Computed values

## PtCs2Br6 (Fm-3m)
HSE06@PBE results
theoretical minimum direct energy gap: 2.487 eV
measured: optical gap = 1.88 eV (powder)

## La2Y2Lu2O9 (P3m1), -1.2% uniaxial strain along [0001]
WC results
theoretical minimum direct energy gap: 3.647 eV

## Mo4SSe7 (Pm), biaxially strained by -1.5% in the (001) plane
rev-vdW-DF2 results
theoretical minimum direct energy gap: 1.011 eV

## PbLi8O6 (R-3), [1-100], [0001] shear strain component = +4.5%
GLLB-SC results
theoretical minimum direct energy gap: 4.753 eV

## Ga4InBN6 (P3m1)
GGA-PBEsol results
theoretical minimum direct energy gap: 0.884 eV

## GaLiBr4 (Cmmm)
PBE0 results
theoretical minimum direct energy gap: 2.982 eV

## 4H-SiC (P63mc), +3.6% biaxial strain in the (0001) plane
GW (G0W0@PBE) results
theoretical minimum direct energy gap: 4.042 eV
measured: unstrained SiC (cubic, F-43m): smallest direct gap = 6.0 eV (300 K)

## AlPO4 (I-4), +2% biaxial strain in the (001) plane
GW (G0W0@PBE) results
theoretical minimum direct energy gap: 8.957 eV